First-principles data

Cs2PdTe2(010) surface in No. 71, 16.4 Å thick layer by HSE06 → theoretical smallest direct gap 1.501 eV
Co3Ge3Ti2W in No. 38 by optB88-vdW → net magnetic moment 0.10 μB per atom
CrFe3Ta2 in No. 166 by AM05 → density of states within about 0.4 eV of the Fermi level 1.335 states/eV per atom, spin polarisation near the Fermi level -5.26 %, largest spin moment on one atom 0.240 μB
Cd2SnO4 in Pbam by LDA → volume 12.4 Å³ per atom [experimental value: volume = 12.51 Å³/atom (diffraction)]
Si6CGe5 in C2 by HISS → theoretical band gap 1.00 eV
AuSn2 in No. 15, aluminum substituting for tin, 1-in-16 replacement by HSE06 → substitution energy 0.01 eV
Ge2N8Si3Sn in No. 6, neutral vacant nitrogen site (site 6 of 8), calculated in a cell of 28 atoms by r2SCAN → largest shift of a host atom 0.551 Å
rock salt gallium nitride in No. 225, silver substituting for gallium, 1-in-16 replacement by r2SCAN (remark: doubtful: the moment doesn't fit the electron count, so bands are partly filled on this k-mesh) → theoretical gap between filled and empty levels 0.000 eV